DFT results

We ran PBE+D3(BJ) on fluorite-type LaH2 (Fm-3m) and found that its bulk modulus is 66 GPa. When it is measured, the bulk modulus is 66.7 GPa (at room temperature, by high-pressure x-ray diffraction).
When trigonal GaAl2PSb2 (#156) is calculated with PET-OMAD-S (machine-learned potential), the bulk modulus is 58 GPa.
When cubic TaW7 (#229) is calculated with r²SCAN, the bulk modulus is 305 GPa.
We ran GGA-PBEsol on wurtzite GaN (P63mc) and found that its bulk modulus is 190 GPa. In experiments on GaN (P63mc), the bulk modulus is 195 GPa (wurtzite).
We ran PET-OMAD-S (machine-learned potential) on AlB2P2As (I-4m2) and found that its bulk modulus is 121 GPa.
We ran GGA-PBEsol on delafossite CuScO2 (#166) and found that its bulk modulus is 148 GPa.
We ran GGA-PBEsol on trigonal CaMg2Bi2 (#164) and found that its bulk modulus is 38 GPa. As measured, CaMg2Bi2 (P-3m1) has a bulk modulus of 36 GPa (resonant ultrasound spectroscopy).
When cubic K4IBr3 (#221) is calculated with GGA-PBEsol, the bulk modulus is 14 GPa.